DFT results

A two-dimensional crystal of monoclinic VSn4S10 (C2/m, No. 12) (2 ML) was studied in DFT-LDA, where its largest atomic spin magnetic moment equals 0.959 Bohr magnetons.
Within DFT (PBE), Bi2FeAlO6 (R3) (remark: not the ground state) is found to have a largest atomic spin magnetic moment of 4.133 Bohr magnetons.
A (001) surface slab of Sr2VO4 (thickness ~13 Å, Pb replacing the outermost Sr atoms) was studied in HSE06 hybrid DFT, where its largest atomic spin magnetic moment equals 0.797 Bohr magnetons.
cubic CoCu3 (Pm-3m, No. 221) was studied in DFT (PBEsol), where its largest atomic spin magnetic moment equals 1.303 Bohr magnetons, its ħω_p (directional average) equals 5.386 eV, its bulk resistivity × MFP, directional mean equals 8.590 10⁻¹⁶ Ω m² and its enthalpy of mixing ΔH_mix with respect to pure Fm-3m copper and Fm-3m cobalt equals 184.2 meV per atom.
The (111) surface of Mn3Ge (Pm-3m) (8.3 Å film) was studied in DFT (PBEsol), where its largest atomic spin magnetic moment equals 2.121 Bohr magnetons.
Within DFT (PBE), rhombohedral CuCrS2 (R3m, No. 160) is found to have a largest atomic spin magnetic moment of 2.710 Bohr magnetons. Experiment gives CuCrS2 (R3m) an ordered moment of 2.37 μB (for Cr, by neutron diffraction).
Within DFT (PBEsol), CeMn2Ge2 (I4/mmm) is found to have a largest atomic spin magnetic moment of 1.888 Bohr magnetons.
A neutral Al monovacancy (V_Al) (site 3 of 4) in monoclinic GaAl4P5 (Cm, No. 8) (30 atoms per supercell) was studied in r2SCAN+D3(BJ), where its largest atomic spin magnetic moment equals 0.260 Bohr magnetons.
Within DFT (PBE), a Nb substitutional on Ge (Nb_Ge) (site 1 of 2) in tetragonal HfZrGe2O8 (I-4, No. 82) (substitution level 1/4) (remark: doubtful) is found to have a largest atomic spin magnetic moment of 0.668 Bohr magnetons.
A two-dimensional crystal of CrSBr was studied in r2SCAN meta-GGA, where its largest atomic spin magnetic moment equals 3.000 Bohr magnetons.
Within DFT (PBEsol), a Cu substitutional on Ca (Cu_Ca) (6-fold site) in trigonal Ca2AsCl (P3m1, No. 156) (+1.5% biaxial strain in the (0001) plane (indexed on the ordered cell), 1 in 18) is found to have a largest atomic spin magnetic moment of 0.152 Bohr magnetons.
A Ga substitutional on Pb (Ga_Pb) in monoclinic PbTiO3 (Pm, No. 6) (substitution level 1/6) was studied in DFT-LDA, where its largest atomic spin magnetic moment equals 0.671 Bohr magnetons.